First-principles data

At the DFT (LDA) level, Nb6GaGe (space group Pm-3) shows a volume of 16.3 Å³ per atom.

At the GFN1-xTB (tight binding) level, aluminum arsenide shows a volume of 21.7 Å³ per atom. Measurements on it find a volume of 22.67 Å³/atom (diffraction).